Crystal & Space group & Functional & Calculated band gap [eV] & expt. \\
\hline
Mg$_2$BaP$_2$ & No. 164 & hybrid DFT (HSE06) & 1.79 & - \\
Ag4HgI6 & Cc & hybrid DFT (HSE06) & 1.81 & - \\
Sr2SiS4 & P21/m & hybrid DFT (HSE06) & 3.96 & band gap 4.35 eV (monoclinic P21/m, powder, diffuse reflectance) \\
Cu$_2$AgPSe$_4$ & No. 121 & hybrid DFT (HSE06) & 1.40 & - \\